Computed values

Ti-Au compound TiAu2 in I4/mmm, (0 0 1) face, film 12.7 angstroms in thickness by PBE (remark: doubtful) → work function 4.86 eV
EuS in Fm-3m, (001) surface, 11.4 Å film by PBEsol → work function 2.59 eV; vs experiment: EuS (cubic, Fm-3m): work function = 3.3 eV
2H-MnBaO3(11-20) surface in P6_3/mmc, film 11.5 angstroms in thickness by PBEsol (remark: not the ground state) → work function 4.12 eV
TaWMoS6 in Cm, sheet, 1 layer by LDA → work function 6.06 eV
Ag, slab cut parallel to the (0001) plane, thickness ~7 Å, In replacing the outermost Ag atoms by PBEsol → work function 3.74 eV
ordered Sc0.5Al0.5N(11-20) surface in R-3m, film 4.5 angstroms in thickness by LDA → work function 3.97 eV
Mo2Ti2CN(1 0 0) surface in Imm2, film 6.3 angstroms in thickness by PBE → work function 3.81 eV
Ni-Mg-Sn compound Ni2MgSn in Fm-3m, (1 1 0) face, film 6.5 angstroms in thickness by PBEsol → work function 4.32 eV
W2MoSi6 in C222, (001) surface, 6.6 Å film by r²SCAN → work function 4.24 eV
W in Im-3m, (110) surface, 6.7 Å film by PW91 → work function 4.94 eV; vs experiment: work function = 5.22 eV (single crystal, (110) face, field emission)
alpha-TiCl3, 2D sheet, 1 ML by optB88-vdW → work function 5.30 eV
SiO2, slab cut parallel to the (001) plane, thickness ~8 Å, Sn replacing the outermost Si atoms by PBE → work function 4.63 eV
ε-FeSi-type NiSi(0 0 1) surface, film 4.5 angstroms in thickness by PBEsol → work function 4.81 eV; vs experiment: NiSi (Pnma): work function = 4.84 eV (approximate value)
Ca2N in R-3m, (11-20) surface, 8.9 Å film by PBE → work function 2.28 eV; vs experiment: Ca2N (R-3m): work function = 2.6 eV (photoemission)
SrSbSe2F in P4/nmm, 2D sheet, 2 ML by LDA → work function 5.11 eV
Co-Fe compound CoFe in Cmmm, (1 0 0) face, film 8.4 angstroms in thickness by PBEsol → work function 4.23 eV